Simulation summary

TaRh (No. 123) / DFT-r2SCAN / formation energy from the elements: -0.50 eV per atom
MoNi3Pd4 (P-4m2) / MS1 (remark: doubtful: it includes the strain energy of another functional's geometry) / formation energy from the elements: 0.04 eV per atom
Sc2Ni8ZnAu (No. 115), 2:2 superlattice / DFT-r2SCAN / formation energy from the elements: -0.39 eV per atom
CoIr2Si2 (No. 164) / OFR2 / formation energy from the elements: -0.57 eV per atom
Ta4Mn3Fe (No. 47) / DFT-r2SCAN (remark: doubtful: it includes the strain energy of another functional's geometry) / formation energy from the elements: -0.08 eV per atom
Cs3Ag2I (P4/mmm) / DFT-PBEsol / formation energy from the elements: -0.43 eV per atom
PuGa2 (No. 191) / DFT-PBEsol / formation energy from the elements: -0.48 eV per atom [experiment: formation enthalpy -189.9 kJ/mol (solution calorimetry)]
TiIrRh (No. 13), 2:2 superlattice / DFT-HSE06 / formation energy from the elements: -0.87 eV per atom
SnPtSSe3 (No. 8) / r2SCAN+rVV10 (remark: doubtful: it includes the strain energy of another functional's geometry) / formation energy from the elements: -0.49 eV per atom
CaZnBiH (P3m1) / RPA@r2SCAN / formation energy from the elements: -0.47 eV per atom
TiNbMoRu4Ag (No. 99), 2:2 superlattice / rSCAN (remark: doubtful: it includes the strain energy of another functional's geometry) / formation energy from the elements: -0.14 eV per atom
CrTi2HfN4 (No. 8) / DFT-r2SCAN (remark: doubtful: it includes the strain energy of another functional's geometry) / formation energy from the elements: -1.63 eV per atom